DFT results

SnAsF (P3m1) / optB88-vdW (remark: doubtful) / min. optical phonon freq. at Γ (imag. as negative) -142.2 cm^-1
BeZnSTe (Cm), (001)-plane biaxial strain: -0.8% / r²SCAN / electron effective mass m* 0.38 m₀
LaRhAs (I41md), -1.5% uniaxial strain along [110] / r²SCAN / unit-cell parameter a 4.176 Å / c lattice constant 15.08 Å / mass per unit volume 8.003 g/cm³ / nearest-neighbor distance averaged over all atoms 2.695 Å / minimum first-shell distance around La 3.169 Å / longest La bond length in the first coordination shell 3.297 Å; vs measured: unstrained LaRhAs (I41md): a = 4.187, c = 14.95 Å (diffraction)
HfRu2IrO8 (Pmmm), +3% biaxial strain in the (100) plane / GGA-PBE / unit-cell parameter a 3.111 Å / unit-cell parameter b 6.732 Å / c lattice constant 6.752 Å / mass per unit volume 8.231 g/cm³ / nearest-neighbor distance averaged over all atoms 2.024 Å / minimum first-shell distance around Ir 2.022 Å